When CoNi2Si2 [No. 139] (at 3 GPa) is calculated with PBE, the D(E) averaged from about 0.2 eV below to about 0.2 eV above EF is 0.738 states/eV per atom, the degree of spin polarisation around EF is -8.40 % and the maximum site-projected spin moment is 0.597 μ_B. When PdAuSn8 [No. 21] (-1.6% (010) biaxial strain) is calculated with PET-MAD-S 1.6 (machine-learned potential), the strain energy is 3.387 meV atom⁻¹ and the avg. in-plane stress (+ = tension) is -1.403 GPa. When MgZnSn2O6 [No. 146] is calculated with r2SCAN, the electron band mass is 0.27 m0. When ordered Cu3Al0.5Ga0.5 [No. 25] (at 15 GPa) is calculated with PBEsol, the cell volume per atom is 11 Å³/atom. We ran WC on Ga2NP [No. 156] and found that its D(E) averaged from about 0.2 eV below to about 0.2 eV above EF is 0.084 states/eV per atom. We ran PBE on AuYO2 [No. 156] and found that its cell volume per atom is 17 Å³/atom. When La2Mn3AuSi4 [No. 115] is calculated with r2SCAN, the D(E) averaged from about 0.2 eV below to about 0.2 eV above EF is 0.341 states/eV per atom, the degree of spin polarisation around EF is -12.20 % and the maximum site-projected spin moment is 3.791 μ_B. When BAl2Sb3 [No. 119] is calculated with SevenNet-l3i5 (machine-learned potential) (remark: without LO-TO splitting), the maximum zone-center phonon frequency (no LO-TO splitting) is 425 cm^-1. When Ge5SiN8 [I-4] is calculated with PBEsol, the electron band mass is 0.26 m0. When antifluorite Rb2S [No. 225] (at 2 GPa) is calculated with CHGNet 0.3.0 (machine-learned potential), the cell volume per atom is 36 Å³/atom. When Rb2S (Fm-3m) at ambient pressure is measured, the volume is 37.31 Å³/atom (diffraction). When A15 Mo3Ga (+2.4% (110) biaxial strain) is calculated with LDA, the calculated electronic band gap is 0.0 eV. Experiment gives unstrained Mo3Ga (A15, Pm-3n) a band gap of 0 eV (a metal, no gap). We ran PET-MAD-S 1.6+D3(BJ) (machine-learned potential) on ZnHgSeTe [No. 25] (+4.5% (001) biaxial strain) and found that its cell volume per atom is 29 Å³/atom. We ran r2SCAN+D3(BJ)-ATM on MoSeTe [No. 160] (+4.5% [1-100]/[0001] shear strain) (remark: without LO-TO splitting) and found that its maximum zone-center phonon frequency (no LO-TO splitting) is 323 cm^-1. We ran rev-vdW-DF2 on TaSnS2Te2 [P-6m2] and found that its ρ_calc is 6.999 g/cm^3, its mean distance to the closest neighbouring atom is 2.731 Å, its cell length a is 3.648 Å, its c-axis lattice parameter is 12.74 Å and its mean bond length between the Ta site and its 6 nearest neighbours is 2.800 Å. When Si2VMo2N5 [No. 160] is calculated with PET-OMat-S (machine-learned potential), the cell volume per atom is 9 Å³/atom. When ordered AlSb0.75As0.25 [No. 215] is calculated with PBE (remark: without LO-TO splitting), the maximum zone-center phonon frequency (no LO-TO splitting) is 342 cm^-1. We ran SevenNet-0 (machine-learned potential) on PtCuAl2 [No. 4] (+3.6% [100]/[010] shear strain) and found that its strain energy is 1.709 meV atom⁻¹ and its shearing stress is 1.028 GPa. We ran PET-MAD-S 1.6 (machine-learned potential) on Co4GeSn [P-6m2] (at 7.5 GPa) and found that its cell volume per atom is 12 Å³/atom. When WC-type NbN (at 6 GPa) is calculated with r2SCAN, the calculated electronic band gap is 0.0 eV. In experiments on NbN (Fm-3m) at ambient pressure, the band gap is 0 eV (a metal, no gap). When ordered Sc0.5In0.5N [No. 123] (-0.75% strain applied along the [001] axis) is calculated with PBE (remark: without LO-TO splitting), the maximum zone-center phonon frequency (no LO-TO splitting) is 505 cm^-1. When Fe3Ge [Pm-3m] is calculated with PBEsol, the magnetic moment per atom is 1.6 Bohr magnetons per atom. In experiments on it, the saturation moment per atom is 1.65 μB (cubic L1_2 (ε1), 0 K). When Au3Sn3Si [No. 8] is calculated with r2SCAN, the ρ_calc is 10.21 g/cm^3, the mean distance to the closest neighbouring atom is 2.672 Å, the cell length a is 13.45 Å, the lattice parameter b is 4.114 Å, the c-axis lattice parameter is 5.751 Å and the average distance from the Au site to its first coordination shell is 3.067 Å. When ordered Ta0.5Nb0.5P [No. 44] (under uniaxial strain of +4.5% in the [010] direction, other dimensions fixed) is calculated with MACE-MPA-0+D3(BJ) (machine-learned potential), the strain energy is 36.33 meV atom⁻¹ and the tension-positive uniaxial stress is 15.79 GPa. When Co3Ni2Si10 [No. 71] (+3% (001) biaxial strain) is calculated with PBEsol, the longest center-to-vertex distance in the Co coordination polyhedron is 2.343 Å and the out-of-plane strain normal to (001) is -2.596 %.